DFT results

wurtzite GaAs (space group P63mc) / SevenNet-l3i5+D3(BJ) (machine-learned potential) / average volume per atom: 22.9 Å3/atom [experiment: GaAs (F-43m): volume = 22.59 Å³/atom (diffraction)]
Pb4Zn2SeTe5 (space group Pm), -2.4% biaxial strain in the (010) plane / PET-MAD-S 1.6 (machine-learned potential) / ΔE vs. the undeformed cell: 6.474 meV atom⁻¹ / mean biaxial stress (tension positive): -1.307 GPa
MgCdHg2Se4 (space group Pmm2) / PET-MAD-S 1.6 (machine-learned potential) / G_Hill: 14.01 GPa / Young's modulus (Voigt–Reuss–Hill average): 38.20 GPa / ν_H: 0.364 / polycrystalline longitudinal sound velocity: 3.252 km/s / polycrystalline shear wave velocity: 1.505 km/s / Θ_D (elastic): 164.9 K
trigonal LaBiSc2O6 (space group P-3m1, no. 164) / DFT-PBEsol / hole effective mass m_h* harmonically averaged over directions: 1.560 m₀
tetragonal Cd2SeS (space group P-4m2, no. 115), +0.75% (001) biaxial strain / SevenNet-0 (machine-learned potential) / average volume per atom: 28.2 Å3/atom
GaP (space group P63mc), at 10 GPa / MACE-MPA-0 (machine-learned potential) / average volume per atom: 19.0 Å3/atom [experiment: GaP (F-43m) at ambient pressure: volume = 20.24 Å³/atom (diffraction)]
GaAlP2 (space group R3m), +1.2% shear strain between [0001] and [1-100] / GFN1-xTB (tight binding) / ΔE vs. the undeformed cell: 0.314 meV atom⁻¹ / shear stress component: 0.363 GPa
reidite (zirconium silicate), +0.5% (001) biaxial strain / DFT-PBE / lattice parameter a: 4.796 angstrom / c: 10.57 angstrom / density: 5.009 g/cm^3 / mean NN distance: 1.752 angstrom / shortest bond length from O to its first coordination sphere: 1.670 angstrom / largest O–ligand distance in the first coordination shell: 1.670 angstrom [experiment: unstrained ZrSiO4 (scheelite type, I41/a): a = 4.73, c = 10.48 Å, density = 5.19 g/cm³]
orthorhombic zirconium monosilicide (space group Cmcm, no. 63) / DFT-PBE / mean density of states in a window of roughly ±0.4 eV centred on E_F: 0.431 states/eV per atom
cubic SnSrTi2O6 (space group Fm-3m, no. 225) / MACE-MPA-0+D3(BJ) (machine-learned potential) (remark: without LO-TO splitting) / top zone-centre optical mode: 822 1/cm
tetragonal strontium stannate (space group I4/mcm, no. 140), uniaxial strain ∥ [001]: +1.5% / DFT-PBEsol / lattice parameter a: 5.645 angstrom / c: 8.378 angstrom / density: 6.327 g/cm^3 / mean NN distance: 2.168 angstrom / shortest bond length from O to its first coordination sphere: 2.051 angstrom / largest O–ligand distance in the first coordination shell: 2.095 angstrom [experiment: unstrained SrSnO3 (perovskite, Pnma): density = 6.434 g/cm³ (from unit-cell volume)]
Cs2SiS4 (space group C2/m) / PET-MAD-S 1.6 (machine-learned potential) / G_Hill: 8.21 GPa / Young's modulus (Voigt–Reuss–Hill average): 20.88 GPa / ν_H: 0.271 / polycrystalline longitudinal sound velocity: 2.898 km/s / polycrystalline shear wave velocity: 1.624 km/s / Θ_D (elastic): 169.2 K